GaNbF3 (Pm-3m, no. 221) | vdW-DF-cx (remark: doubtful: it includes the strain energy of another functional's geometry) | formation energy: -1.8 eV per atom
Zn5Be2S5Se2 (R3m, no. 160) | r2SCAN | hole mass (harmonic mean over directions): 0.491 m_e
MgCr4Mo (F-43m, no. 216) | r2SCAN | volume: 13 Å³ per atom
BiInKH (P3m1, no. 156) | LDA | shear modulus (Hill average): 14.56 GPa | Young's modulus (Hill average): 36.15 GPa | elastic constant C11: 64.81 GPa | elastic constant C12: 22.43 GPa | elastic constant C13: 13.23 GPa
NiMnSi (P63/mmc, no. 194), at p = 6 GPa | SOGGA11 | magnetic moment: 0.8 μB per atom; vs measured: NiMnSi (phase not stated) at ambient pressure: saturation moment per atom 0.837 μB (4.2 K, at 21.6 kOe)
Ta2O5 (C2/m), at 6 GPa | HSE06 | calculated smallest direct gap: 3.567 eV | median energy of the optical transitions: 9.322 eV; vs measured: Ta2O5 (Amm2) at ambient pressure: band gap 4.0 eV (powder, diffuse reflectance)
Mg2CdCo4O7 (R3m) | MACE-MPA-0 (machine-learned potential) | shear modulus (Hill average): 39.07 GPa | Young's modulus (Hill average): 106.5 GPa | elastic constant C11: 194.8 GPa | elastic constant C12: 101.6 GPa | elastic constant C13: 87.79 GPa | elastic constant C33: 225.5 GPa
Pd3ScIn2 (P4/mmm, no. 123) | PBEsol | volume: 17 Å³ per atom
Si5C3Ge2 (P3m1, no. 156) | r2SCAN | density of states within about 0.2 eV of the Fermi level: 0.155 states/eV per atom
C2Cl4N3Sb (Cmcm, no. 63) | LDA (remark: doubtful) | hole mass (harmonic mean over directions): 1.987 m_e
Zn2Pb2STe3 (R3m, no. 160) | r2SCAN | formation energy: -0.4 eV per atom
Ni4Fe3 (R3, no. 146) | MACE-MPA-0 (machine-learned potential) | shear modulus (Hill average): 77.35 GPa | Young's modulus (Hill average): 202.3 GPa | elastic constant C11: 310.0 GPa | elastic constant C12: 118.9 GPa | elastic constant C13: 98.95 GPa | elastic constant C33: 326.5 GPa
Ag3Au2Y3 (P-62m, no. 189) | SevenNet-l3i5 (machine-learned potential) | volume: 23 Å³ per atom
AlSc3Cd2O8 (R-3m, no. 166) | SevenNet-l3i5 (machine-learned potential) | formation energy: -2.7 eV per atom
Hg4CdMgS2Se4 (P1, no. 1) | MACE-MPA-0 (machine-learned potential) | formation energy: -0.4 eV per atom
Mn3Ge (Pm-3m, no. 221), -1.5% uniaxial deformation along [001] | PBEsol+DMFT | calculated band gap: 0.0 eV; vs measured: unstrained Mn3Ge (phase not stated): band gap 0 eV (a metal, no gap)
InB3P4 (Cm, no. 8) | sX-LDA | calculated band gap: 0.0 eV
Na2ScCrSe4 (P2/m), spins up-up-down | LDA | largest spin moment on one atom: 2.776 μB | energy relative to the parallel start: 7.098 meV per Cr atom
AlGaHgSe3Te (P1, no. 1) | SevenNet-l3i5 (machine-learned potential) | formation energy: -0.5 eV per atom
Cu4Sr4TeSSe4 (P-1, no. 2) | MACE-MPA-0 (machine-learned potential) | shear modulus (Hill average): 20.74 GPa | Young's modulus (Hill average): 52.37 GPa | Poisson's ratio (Hill average): 0.263 | longitudinal speed of sound in a polycrystal: 3.625 km/s | transverse speed of sound in a polycrystal: 2.057 km/s | elastic Debye temperature: 229.4 K
MgIrLi2 (F-43m) | LDA (remark: without LO-TO splitting) | highest zone-center phonon: 435 cm⁻¹
CdS (I-4m2, no. 119), keeping the MnS lattice | r2SCAN+SOC | hole mass (harmonic mean over directions): 0.385 m_e; vs measured: unstrained CdS (wurtzite, P63mc): hole mass 0.8 m_e
C8H7IO2Ru (P-1, no. 2) | r2SCAN+D3(BJ) | volume: 13 Å³ per atom; vs measured: volume 13.41 Å³/atom (298 K, diffraction)
NiCu3Ti12 (I4/mmm, no. 139), +2% uniaxial deformation along [110] | SCAN+rVV10 | density of states within about 0.4 eV of the Fermi level: 1.054 states/eV per atom
VTaSnS6 (P-31m, no. 162) | rev-vdW-DF2 (remark: not the ground state) | magnetic moment: 0.1 μB per atom
BiSn2LaO6 (R-3, no. 148) | r2SCAN | calculated smallest direct gap: 1.688 eV
Cr2Fe (Fmmm) | RPA@PBEsol (remark: doubtful: it includes the strain energy of another functional's geometry) | formation energy: 0.1 eV per atom
Cu2AgRbH4 (F-43m, no. 216) | PET-OMat-S (machine-learned potential) | volume: 13 Å³ per atom
Al7Sb5As2 (R3m) | HSE06 | calculated band gap: 1.1 eV
TaBiBa2O6 (C2/m, no. 12) | HSE06 | shortest distance from Ta to its first shell of neighbours: 1.994 Å | longest distance from Ta to its first shell of neighbours: 1.994 Å
spinel Al2CdO4, at p = 4 GPa | OFR2 | electron effective mass: 0.31 electron masses
Ti5Sn (Cmmm) | PBEsol | formation energy: -0.2 eV per atom